Crystal	Space group	System	Functional	Remark	Cell volume per atom [Å³ per atom]	experiment
NiCu₆	C2/m, #12	-	r2SCAN+rVV10	-	11.1	-
Rb2NiF5	P4/mmm	spins alternating (001) planes	r2SCAN	-	17.9	-
PdCu	R3̄m, #166	under an applied pressure of 9 GPa	r2SCAN	-	12.8	PdCu (Pm-3m) at ambient pressure: volume = 13.34 Å³/atom (diffraction)
lithium orthotantalate	I4̄3m, #217	-	PET-OMAD-S (machine-learned potential)	-	9.2	Li3TaO4 (C2/c): volume = 9.39 Å³/atom (diffraction)
NiCu₃Ru₅	Imm2, #44	+1% (001) biaxial strain	MACE-MPA-0 (machine-learned potential)	-	13.1	-
C3H12AlN	R3m	-	HSE06+D3	-	9.4	-
NiAu2Cu5	Pmmm	-	r2SCAN	-	13.0	-
ordered Ba₀.₇₅Sr₀.₂₅Mg	P4/mmm, #123	+3% [001] uniaxial strain	r2SCAN	-	40.7	-
Cd4HgS2Te3	Cm	-	PBEsol	-	30.2	-
TiFeN	P4/nmm, #129	ferromagnetic alignment	PBEsol	-	10.0	-
MgCd₂Te₃	Cm, #8	Imm2 ordering	r2SCAN	-	34.7	-
WTa₅Al₂	P4̄m2, #115	-	PBEsol	-	16.7	-
Fe3Pt2Pd	P4/mmm	spins parallel	PBEsol	-	13.3	-
Cu2MnHfS4	I-42m	-	HSE06	-	20.8	-
GaAlNSb	Pmc2₁, #26	-	PET-OMat-S (machine-learned potential)	-	18.8	-
ordered ZrAuAl₀.₂₅Ga₀.₇₅	P4̄3m, #215	+3% [001] uniaxial strain	HSE06	-	20.7	-
V₅Ru₄Co	P4/mmm, #123	-2.25% (001) biaxial strain	PBEsol	-	12.7	-
Mn3WO6	R-3	-1% uniaxial strain along [11-20]	r2SCAN	not the ground state	11.8	unstrained Mn3WO6 (R-3): volume = 11.96 Å³/atom (diffraction)
Cd₄S₃	R3̄m, #166	-	PET-OMat-S (machine-learned potential)	-	22.0	-
In₄Al₃N₂As₅	R3m, #160	-	r2SCAN	-	22.1	-
CuGa₄MnSe₈	R3m, #160	+1.5% (0001) biaxial strain	SevenNet-0 (machine-learned potential)	-	22.4	-
LaBiO4	C2/c	+1% uniaxial strain along [010]	PBEsol	-	14.7	-
FeZn₂	Pnma, #62	-	MACE-MPA-0 (machine-learned potential)	-	13.3	-
simple cubic phosphorus	-	-	optB88-vdW	-	15.1	P (Cmce): volume = 19.03 Å³/atom (293 K, diffraction)
Cr3Si-type V₃Pt	-	-1% (001) biaxial strain	PBEsol	-	13.3	unstrained V3Pt (Pm-3n): volume = 13.89 Å³/atom (diffraction)
ordered Cd₀.₇₅Zn₀.₂₅S₀.₅Se₀.₅	P3m1, #156	-	PBEsol	-	25.0	-
C₄H₇BrINTe₂	Cc, #9	under an applied pressure of 3 GPa	r2SCAN	-	14.0	-
BaSrHgP₂	Cmc2₁, #36	-	PBEsol	-	27.5	-
HfZr₄Hg	P4/mmm, #123	-	PET-OMat-S (machine-learned potential)	-	22.6	-
Cu₂InSeS₂	Cc, #9	-	PET-OMAD-S (machine-learned potential)	-	20.3	-
ordered PbS₀.₅Te₀.₅	P4/mmm, #123	-	MACE-MPA-0 (machine-learned potential)	-	31.8	-
AuZn₅	P4/mmm, #123	-	PET-MAD-S 1.6 (machine-learned potential)	-	14.9	-